Computed values

crystal & symmetry & system & experimental value & theory & remark & result \\
\hline
WVO$_{4}$ & No. 65 & O-site N (N$_{\mathrm{O}}$) (next to 2 V and 1 W), 1 in 16 & - & PBEsol & not the ground state & DOS within ~0.4 eV of E$_{F}$ 0.507 states/eV per atom; spin polarization near E$_{F}$ 28.69 %; total spin moment m$_{s}$ of the cell 6.221 μ_B; maximum atom-resolved spin moment 1.119 μ_B \\
LaB4C2 & P4/mmm & neutral La vacancy, 28-atom cell, from the pure elements & - & r2SCAN & doubtful: it includes the strain energy of another functional's geometry & formation energy 1.13 eV \\
SnSi4C5 & R3m & - & - & GFN1-xTB (tight binding) & - & cell volume per atom 11.7 A^3/atom \\
α-GeTe & R3m & (11-20) surface, 6.2 Å film & - & SCAN & - & ionisation energy 4.91 eV \\
matlockite-type LaOCl & - & (1 0 0) surface plane, 10.2 Å film & - & PBEsol & - & ionisation energy 5.54 eV \\
ordered GeSe$_{0.5}$Te$_{0.5}$ & No. 11 & freestanding sheet, 2 layers & - & rev-vdW-DF2 & doubtful: the cells may differ in a second way, such as a distortion that only some of them made, so their differences needn't come from the stated change & directional harmonic mean hole mass ⟨1/m$_{h}$*⟩⁻¹ 0.097 m_e \\
RuWO$_{5}$ & No. 38 & (0 1 0) surface plane, 3.9 Å film & - & PBEsol & - & WF 5.73 eV \\
Ti2CN & P4/mmm & (110) surface, 4.3 Å film & - & LDA & - & WF 3.57 eV \\
ordered In$_{0.5}$Al$_{0.5}$N & No. 166 & (11$\bar{2}$0) surface plane, 6.2 Å film & - & PBEsol & - & ⟨d$_{NN}$⟩ 1.971 Å; z$_{max}$ − z$_{min}$ of the slab's atomic positions 4.980 Å; minimum nearest-neighbour distance 1.890 Å \\
TiTaSi$_{4}$ & No. 5 & Si-site Sb (SbSi) (site 1 of 4), 1 in 20 & - & PBEsol & - & substitution energy E$_{sub}$ 2.26 eV \\
ordered Hg$_{0.5}$Zn$_{0.5}$S & No. 156 & - & - & PET-OMat-S (machine-learned potential) & - & cell volume per atom 23.4 A^3/atom \\
SnZrSi2O8 & Pmmm & - & - & PBEsol & - & computed E$_{g}$ 1.43 eV \\
LiPdGa2 & Fm-3m & (110) surface, 6.6 Å film & - & PBE & - & ⟨d$_{NN}$⟩ 2.652 Å; z$_{max}$ − z$_{min}$ of the slab's atomic positions 5.198 Å; minimum nearest-neighbour distance 2.604 Å \\
baddeleyite-type NbNO & P21/c & (010) surface, 10.0 Å film & - & RPBE & - & ionisation energy 2.95 eV \\
fluorite-type PtAl2 & Fm-3m & - & - & PBE & - & DOS within ~0.2 eV of E$_{F}$ 0.393 states/eV per atom; average Fermi velocity 9.894 10⁵ m/s \\
Cu & No. 225 & (1 1 0) surface plane, 6.3 Å film & work function = 4.48 eV (single crystal, (110) face, photoelectric yield) & PBEsol & - & WF 4.46 eV \\